## LaBiO$_{2}$Se (P2$_{1}$/m, #11), (010) face, 8.1 Å thick film
HSE12s results
electron affinity: 1.75 eV

## MgAu$_{5}$Al (P4/mmm, #123), indium atom occupying a gold lattice site (12-fold site), 1-in-20 replacement
mBEEF results
remark: doubtful
density of states within about 0.4 eV of the Fermi level: 0.260 states/eV per atom

## CoBiAsO5 (P-1), Sb substituting for Bi, 1 in 4
DFT (PBEsol) results
net spin moment of the cell: 12 μB
largest spin moment on one atom: 2.507 μB

## Mg$_{4}$Pt$_{2}$GaSi (P$\bar{6}$m2, #187)
r²SCAN+SOC results
remark: doubtful: it includes the strain energy of another functional's geometry
formation energy: -0.69 eV per atom

## Mg$_{2}$LaY$_{2}$ (Cmcm, #63), (001) face, 5.5 Å thick film
HSE12s results
calculated band gap: 0.00 eV

## Sc$_{3}$Rh$_{4}$Zn (R$\bar{3}$m, #166), hafnium atom occupying a scandium lattice site (14-fold site), 1-in-12 replacement
PET-MAD-S 1.6 (machine-learned potential) results
substitution energy: -0.20 eV

## Ba$_{2}$LaTaO$_{6}$ (R$\bar{3}$, #148)
WC results
calculated widest gap near the Fermi level: 3.595 eV
calculated gap between filled and empty levels: 3.595 eV

## Hf$_{2}$GaAs$_{3}$ (P$\bar{4}$m2, #115), mercury atom occupying a gallium lattice site, 1-in-8 replacement
r²SCAN+SOC results
remark: doubtful: it includes the strain energy of another functional's geometry
substitution energy: 0.97 eV

## wurtzite-stannite Ag$_{2}$HgSnSe$_{4}$, antimony atom occupying a silver lattice site, 1-in-8 replacement
DFT (r2SCAN) results
lattice constant a: 8.454 Å
lattice constant b: 7.416 Å
lattice constant c: 7.246 Å
mean distance from the doped site to its 4 nearest neighbours: 2.765 Å
change in volume per atom: 0.698 %

## RhPoAt (C2/m), sheet, 1 layer
rev-vdW-DF2 results
ionization energy: 4.63 eV

## Hf3WPd4Si4 (Pm)
SevenNet-0 (machine-learned potential) results
shear modulus (Hill average): 46.12 GPa
Young's modulus (Hill average): 127.7 GPa
highest zone-centre vibration of the computed cell: 337.2 cm⁻¹
Poisson's ratio (Hill average): 0.384
longitudinal speed of sound in a polycrystal: 4.711 km/s
transverse speed of sound in a polycrystal: 2.046 km/s

## BaLaZrTiN$_{5}$ (I4/mmm, #139)
PET-MAD-S 1.6 (machine-learned potential) results
transverse speed of sound in a polycrystal: 3.119 km/s
elastic Debye temperature: 419.8 K

## GeHfO$_{3}$ (R3m, #160), (11$\bar{2}$0) face, 11.5 Å thick film
sX-LDA results
ionization energy: 6.12 eV

## Hf$_{3}$ZrTaS$_{10}$ (P3m1, #156)
r²SCAN+D3(BJ) results
density of states within about 0.4 eV of the Fermi level: 0.207 states/eV per atom

## RuRhZnSn (F$\bar{4}$3m, #216), neutral missing tin atom, 32 atoms/cell
hybrid DFT (HSE06) results
density of states within about 0.4 eV of the Fermi level: 0.363 states/eV per atom

## Ca$_{4}$Ag$_{4}$Te$_{4}$I$_{3}$Cl (Cm, #8)
r²SCAN+D3(BJ) results
volume: 31.3 Å³ per atom

## YFeO$_{3}$ orthoferrite, (001) face, 5.1 Å thick film
DFT (r2SCAN) results
work function: 4.35 eV

## Sr$_{3}$PdCu, (010) film, slab thickness of about 8 Å, indexed in the ordered cell, Sr atoms nearest the surface replaced with Ca
DFT (r2SCAN) results
work function: 2.89 eV

## NbW$_{2}$S$_{3}$Te$_{3}$ (Cm, #8), selenium atom occupying a sulfur lattice site (site 2 of 3), 1-in-9 replacement
r²SCAN+rVV10+SOC results
density of states within about 0.4 eV of the Fermi level: 0.322 states/eV per atom

## ZrTiAs$_{2}$ (P$\bar{3}$m1, #164), (11$\bar{2}$0) face, 7.4 Å thick film
hybrid DFT (HSE06) results
work function: 4.13 eV

## Hf$_{2}$O (Pnnm, #58)
r²SCAN+D3(BJ) results
volume: 15.1 Å³ per atom

## wolframite-type ZnMoO$_{4}$, gold atom occupying a molybdenum lattice site, 1-in-4 replacement
hybrid DFT (HSE06) results
calculated widest gap near the Fermi level: 1.662 eV
calculated gap between filled and empty levels: 0.581 eV
net spin moment of the cell: 1 μB
largest spin moment on one atom: 0.370 μB
experiment: undoped ZnMoO4 (P2/c): band gap = 3.17 eV (powder, diffuse reflectance)

## SrVSi$_{2}$O$_{7}$ (P2$_{1}$/m, #11), aluminum atom occupying a vanadium lattice site, 1-in-4 replacement
DFT (r2SCAN) results
calculated widest gap near the Fermi level: 1.762 eV
calculated gap between filled and empty levels: 0.000 eV

## Li2ZnCdAs2 (P-4m2)
PET-MAD-S 1.6 (machine-learned potential) results
bulk modulus: 55 GPa